DFT results

[r²SCAN] HgF2 (Pnma): net spin moment = 0.0 μB/atom
[r2SCAN+rVV10] MgIn2Te (P4/mmm): volume = 27 Å3/atom
[r2SCAN+rVV10] Tl2W2O7 (Amm2): calculated density = 9.07 g cm⁻³, signed distance to the hull of all other phases (positive above) = 116 meV atom⁻¹, energy of cohesion = 5.67 eV/atom
[r²SCAN] Hg(CNO)2 (R-3m): high-frequency relative permittivity = 3.08
[r2SCAN+rVV10] Ra2TiO4 (Cmcm): net spin moment = 0.0 μB/atom
[r²SCAN] La2CI (R-3m): largest site-resolved magnetic moment = 0.02 Bohr magnetons, magnetization = 0.02 T, absolute DOS spin polarization at E_F = 8 %
[r2SCAN+U] Cs2RbFeF6 (Fm-3m): polar well depth = 0.0 meV atom⁻¹, ferroelectric switching barrier = 0.0 meV atom⁻¹
[r²SCAN] CaMg2Pt2 (I4/mmm): minimum plasma frequency over all directions = 4.43 eV, maximum plasma frequency over all directions = 7.01 eV, rms Fermi velocity = 8.42 10⁵ m/s, resistivity–mean free path product = 14.6 10⁻¹⁶ Ω m², ρλ along the best axis = 9.0 10⁻¹⁶ Ω m², ρλ along the worst axis = 21.1 10⁻¹⁶ Ω m²
[r2SCAN+rVV10] Li2BaSn (Pmmn): calculated density = 4.00 g cm⁻³, energy of cohesion = 2.80 eV/atom, N(E_F) = 0.067 per eV per atom
[r²SCAN] LaZnGa3 (I-4m2): resistivity ρ at 300 K = 31 μΩ-cm
[r²SCAN] PrPd6Si4 (P-6m2), (11-22) surface plane: surface energy per unit area = 1.4 J/m^2
[anisotropic Eliashberg theory in r2SCAN] ThIrSi (P63/mmc): anisotropic Eliashberg T_c (r2SCAN) = 13.6 K; vs lab value: ThIrSi (tetragonal, I41md): superconducting temperature = 6.5 K
[HSE] ordered NbOBr1.5Cl0.5 (P1): calculated VBM–CBM gap = 1.8 eV
[r2SCAN+rVV10] Pb2AcF7 (I4/mmm): volume = 15 Å3/atom
[r²SCAN] Ca3Cd2N (P-3m1): volume = 25 Å3/atom
[r²SCAN] AcAl3S6 (R3): net spin moment = 0.0 μB/atom
[r2SCAN, from the Fermi surface] Ba3Ni2As2H4 (I4/mmm): average plasma frequency ω_p = 3.00 eV
[HSE] KVMoO6 (Cm): calculated VBM–CBM gap = 4.2 eV
[HSE] Sb2O3 (P42/nmc): calculated VBM–CBM gap = 2.8 eV; vs lab value: Sb2O3 (senarmontite, Fd-3m): band gap = 4.2 eV
[r2SCAN+rVV10] pyrite-type RuTe2: volume = 22 Å3/atom; vs lab value: volume = 21.75 Å³/atom (diffraction)
[G0W0 with spin-orbit coupling] SbSeBr (P3m1): calculated VBM–CBM gap = 1.3 eV; vs lab value: SbSeBr (Pnma): band gap = 1.92 eV (single crystal, photoconductivity spectrum)
[HSE] P8O19 (Pm): calculated minimum direct band gap = 7.00 eV
[r2SCAN+rVV10] CrTeCl (I41md) (remark: the magnetic order is undecided): net spin moment = 1.0 μB/atom
[r2SCAN+rVV10] Y2Cl3 (C2/m): E_form = -2.2 eV/atom